Simulation summary

* AlB2-type UB₂: PBE+D3 lattice constant a 3.048 Å, lattice constant c 3.990 Å; vs observed: a = 3.136, c = 3.988 Å (AlB2 type)
* calcite-type VBO₃: revTPSS net magnetic moment 0.4 μB/atom; vs observed: net moment 0.362 μB/atom (from static magnetisation)